First-principles data

Te₃Y₅ (Pnma) by r²SCAN → computed band gap 0.00 eV
CsN3O4 (Pca21) by HSE06 → computed band gap 4.60 eV
Cs₂Te₂Zn (Ibam) by HSE06 → computed band gap 2.92 eV
CsSbSnTe₃ (P3m1) by HSE06 → computed band gap 0.82 eV
HfTe₄ (P4/mcc) by HSE06 → computed band gap 0.00 eV
Lu2Si2O7 (C2/m) by HSE06 → computed band gap 6.51 eV; vs experiment: optical gap = 7.15 eV (10 K, exciton peak in synchrotron VUV luminescence excitation)
MgCdBr4 (I-4) by HSE06 → computed band gap 4.72 eV
double perovskite Ba₂LuO₆Sb by HSE06 → computed band gap 5.46 eV